indium arsenide (space group No. 58) by r²SCAN+rVV10 => mean atomic volume 28 A^3/atom; vs observed: InAs (F-43m): volume 27.79 Å³/atom (diffraction)
YHf3N4 (space group Cmmm) by r²SCAN => mean atomic volume 12 A^3/atom
Cd2ZnTe2S (space group No. 36) by r²SCAN+rVV10 => mean atomic volume 29 A^3/atom
Sc5As4Te (space group No. 71) by r²SCAN => mean atomic volume 21 A^3/atom
Y4IrAg (space group F-43m) by r²SCAN => mean atomic volume 26 A^3/atom
YB2C2 (space group No. 127) by r²SCAN => mean atomic volume 10 A^3/atom
BaZn2O3 (space group No. 33) by r²SCAN => mean atomic volume 15 A^3/atom
K2CuNbSe4 (space group No. 70) by HSEsol => mean atomic volume 29 A^3/atom
TiTaSe (space group No. 129) by r²SCAN => mean atomic volume 19 A^3/atom
inverse trirutile Mn2TeO6 (space group No. 136) by r²SCAN => mean atomic volume 11 A^3/atom
SmCu3Fe4O12 (space group Im-3) by r²SCAN+U => mean atomic volume 10 A^3/atom; vs observed: volume 9.88 Å³/atom (300 K, diffraction)
Sc3Se2S (space group Immm) by r²SCAN => mean atomic volume 20 A^3/atom